Calculated properties

FeAlAs2O8 (Pmmm) by r2SCAN+U -> volume 9.4 Å³ per atom
MgTiCu2 intermetallic (P4/mmm) by r2SCAN meta-GGA -> volume 14.9 Å³ per atom
zirconium copper arsenide (Zr5CuAs3) (P63/mcm) by r2SCAN meta-GGA -> volume 18.3 Å³ per atom
Sc2Pt3Zn intermetallic (Cmmm) by r2SCAN meta-GGA -> volume 16.3 Å³ per atom
Li2MnSe2 (Pmma) by r2SCAN+rVV10 -> volume 20.9 Å³ per atom
titanium cobalt antimonide (Ti6CoSb) (Pm-3) by r2SCAN meta-GGA -> volume 16.3 Å³ per atom
lithium tungsten sulfide (LiWS2) (P-1), no spin by r2SCAN meta-GGA -> volume 15.6 Å³ per atom
radium copper oxide (RaCuO2) (Cmcm) by r2SCAN meta-GGA -> volume 17.3 Å³ per atom
Rb2K4O3 (Immm) by r2SCAN meta-GGA -> volume 22.9 Å³ per atom
tungsten beryllium boride (WBeB) (P4/nmm) by r2SCAN meta-GGA -> volume 9.4 Å³ per atom
Be7Se4S3 (R3) by HSEsol -> volume 15.6 Å³ per atom
potassium copper phosphide (K2CuP) (Cmcm) by DFT (PBE) -> volume 26.9 Å³ per atom
Ba2CrCd2Sb2O2 (I4/mmm) by r2SCAN meta-GGA -> volume 23.0 Å³ per atom
Sr2CdWO6 (R-3) by r2SCAN+rVV10 -> volume 13.5 Å³ per atom
LiRaSF (P4/nmm) by HSE06 hybrid DFT -> volume 21.1 Å³ per atom
chalcopyrite TlAgTe2 by r2SCAN meta-GGA -> volume 35.3 Å³ per atom [experiment: TlAgTe2 (I-4m2): volume 29.23 Å³/atom (diffraction)]
orthorhombic Co2P by r2SCAN meta-GGA -> volume 10.6 Å³ per atom [experiment: volume 10.92 Å³/atom (diffraction)]
sodium selenide (Na2Se) (Cmce) by r2SCAN+rVV10 -> volume 24.4 Å³ per atom [experiment: Na2Se (Fm-3m): volume 26.31 Å³/atom (diffraction)]
KHSO4 (P212121) by r2SCAN+rVV10 -> volume 13.1 Å³ per atom [experiment: KHSO4 (Pbca): volume 13.95 Å³/atom (diffraction)]
copper zinc chloride (Cu2ZnCl4) (I-42m) by r2SCAN+rVV10 -> volume 20.8 Å³ per atom
tungsten beryllium carbide (W2Be2C3) (R-3m) by r2SCAN meta-GGA -> volume 8.7 Å³ per atom
Nb3SeCl7 (P3m1) by r2SCAN+rVV10 -> volume 22.9 Å³ per atom
Hf2CuAuGa2 intermetallic (P-4m2) by DFT (PBE) -> volume 19.2 Å³ per atom
Fe3(H2PO4)(PO4)(OH)5·H2O (Cm) by r2SCAN+rVV10 -> volume 9.1 Å³ per atom
sodium chromium osmium oxide (Na2CrOsO6) (Fm-3m) by r2SCAN meta-GGA -> volume 10.8 Å³ per atom
cobalt fluoride (CoF2) (P-31m) by r2SCAN+U -> volume 11.4 Å³ per atom [experiment: CoF2 (P42/mnm): volume 11.68 Å³/atom (293 K, diffraction)]
Ba3Al4 intermetallic (Immm) by r2SCAN meta-GGA -> volume 35.6 Å³ per atom
scandium osmium beryllium silicide (Sc3Os3BeSi2) (P-62m) by r2SCAN meta-GGA -> volume 14.8 Å³ per atom
Rb2ReOF4 (Cmcm) by r2SCAN meta-GGA -> volume 19.0 Å³ per atom
NaCoPdF6 (R3) by r2SCAN+U -> volume 12.8 Å³ per atom
Tl2CaF4 (Pbam) by r2SCAN meta-GGA -> volume 19.1 Å³ per atom
Zr3Pt2CuAl3 (P-62m) by r2SCAN meta-GGA -> volume 17.4 Å³ per atom